Simulation summary

Ge1 Mn3 (space group Pm-3m, No. 221), +4.5% [001]/[110] shear strain
functional: PBEsol+SOC
computed VBM–CBM gap: 0.00 eV
measured: unstrained Ge1 Mn3 (phase not stated): band gap 0 eV (a metal, no gap)

La1 Mn1 P2 V1 (space group I-4m2, No. 119)
functional: rVV10
remark: doubtful
cell volume per atom: 17.8 Å³ per atom

GaAl3P2Sb2 (space group Amm2), -3% uniaxial strain along [001], other dimensions held
functional: optB88-vdW
directionally averaged hole effective mass (harmonic mean): 0.212 mₑ

BaCa3O4 (space group Cmmm), at 6 GPa
functional: AM05
computed VBM–CBM gap: 2.67 eV

Cu2 O2 Sn1 Te1 (space group Imm2, No. 44)
functional: r2SCAN meta-GGA
DOS within ~0.2 eV of E<sub>F</sub>: 0.464 states/eV per atom

As1 Mn1 Ni2 (space group P4/mmm, No. 123)
functional: r2SCAN meta-GGA
remark: doubtful
formation energy per atom: -0.25 eV atom⁻¹

Ag1 Ga2 Na1 S4 (space group I-42m, No. 121)
functional: HSE12s
computed direct band gap: 2.521 eV

Hg2 S3 Te2 Zn3 (space group R3m, No. 160)
functional: MACE-MPA-0 (machine-learned potential)
remark: without LO-TO splitting
highest optical phonon frequency at Γ: 272 cm-1

Ga2 In1 La1 Pd1 (space group Imm2, No. 44), biaxially strained by +4.5% in the (100) plane
functional: r2SCAN meta-GGA
lattice parameter along the a axis: 4.205 Å
b-axis length: 4.688 Å
unit-cell parameter c: 11.52 Å
density: 7.306 g cm⁻³
⟨d<sub>NN</sub>⟩: 2.706 Å
shortest In–neighbor distance in the first coordination shell: 2.715 Å

Pd3Sn (space group Fm-3m)
functional: OFR2
formation energy per atom: -0.44 eV atom⁻¹

gamma-Cu<sub>3</sub>Sn, at p = 16 GPa
functional: TM
computed VBM–CBM gap: 0.00 eV
measured: Cu3Sn (Cmcm) at ambient pressure: band gap 0 eV (metallic, no gap)

SnSe, sheet
functional: DFT-LDA
computed VBM–CBM gap: 0.63 eV

Cd1 Co1 Cs1 H6 (space group P312, No. 149), at p = 6 GPa
functional: PET-OMat-S (machine-learned potential)
cell volume per atom: 12.1 Å³ per atom

cotunnite-type calcium fluoride
functional: GW (G0W0 from HSE06)
computed VBM–CBM gap: 11.95 eV
measured: CaF2 (Fm-3m): band gap 12.0 eV (298 K)

rhombohedral lanthanum gallate, +3.6% [0001]/[1-100] shear strain
functional: WC
average electron effective mass: 0.49 mₑ

Co2 Ge1 Pt1 Si1 (space group Amm2, No. 38), at p = 2 GPa
functional: DFT (PBEsol)
cell volume per atom: 13.7 Å³ per atom

Al5SiS4 (space group I4/m), at 12 GPa
functional: HSEsol
computed VBM–CBM gap: 0.00 eV

Br6 K2 Ta1 (space group Fm-3m, No. 225)
functional: PBEsol+SOC
DOS within ~0.2 eV of E<sub>F</sub>: 0.824 states/eV per atom

monoclinic Cu2SiS3 (space group Cc), at 10 GPa
functional: HSE06 hybrid DFT
average electron effective mass: 0.44 mₑ

In4SnSe4 (space group Pa-3)
functional: HSE06 hybrid DFT
computed direct band gap: 1.616 eV
directionally averaged hole effective mass (harmonic mean): 0.373 mₑ
measured: band gap 1.6 eV (powder, diffuse reflectance UV-visible spectroscopy)

Cl1 F3 K2 Pd1 (space group Amm2, No. 38)
functional: DD-r2SCANH
computed direct band gap: 5.722 eV

Ag2 Cd1 S2 Se2 Si1 (space group C2, No. 5), biaxially strained by +1.6% in the (001) plane
functional: TASK
computed VBM–CBM gap: 1.92 eV

Mn3CoFe6Ni6 (space group I4mm)
functional: r2SCAN meta-GGA
remark: doubtful
cell volume per atom: 11.7 Å³ per atom

Bi1 Li1 Mn1 (space group P4/nmm, No. 129)
functional: r2SCAN meta-GGA
remark: not the ground state
B<sub>0</sub>: 33 GPa

Si6 Sn5 (space group C2/c, No. 15)
functional: HSE06 hybrid DFT
DOS within ~0.4 eV of E<sub>F</sub>: 0.396 states/eV per atom

C2 In2 Ti1 V3 (space group P3m1, No. 156)
functional: r2SCAN+D3(BJ)
cell volume per atom: 13.4 Å³ per atom

C<sub>6</sub>H<sub>6</sub>IP (space group P2<sub>1</sub>/m, No. 11), at p = 1 GPa
functional: r2SCAN+D3(BJ)-ATM
average electron effective mass: 1.15 mₑ

Ir3 Re1 (space group P6<sub>3</sub>/mmc, No. 194)
functional: r2SCAN+rVV10
remark: doubtful
DOS within ~0.2 eV of E<sub>F</sub>: 0.772 states/eV per atom

Bi1 C2 Ga1 Sc4 (space group P-6m2, No. 187)
functional: BEEF-vdW
computed VBM–CBM gap: 0.00 eV

Ag2 Ga1 Ge1 O6 Y1 (space group C2, No. 5), in the Ag<sub>2</sub>InGaGeO<sub>6</sub> lattice
functional: r2SCAN meta-GGA
strong-absorption edge at α = 10 × 10⁴ cm⁻¹: 4.157 eV
optical reflectance for 589 nm light: 12.72 %
refractive index at 589 nm: 2.108
optical constant k at λ = 589 nm: 0.004
refractive index at 193 nm: 1.843
optical constant k at λ = 193 nm: 0.907

Sr4PdAu3 (space group Pmm2), +0.75% uniaxial strain along [001]
functional: r2SCAN meta-GGA
remark: doubtful
DOS within ~0.2 eV of E<sub>F</sub>: 0.471 states/eV per atom

MgMo5Se8 (space group F-43m)
functional: vdW-DF3-opt1
formation energy per atom: -0.29 eV atom⁻¹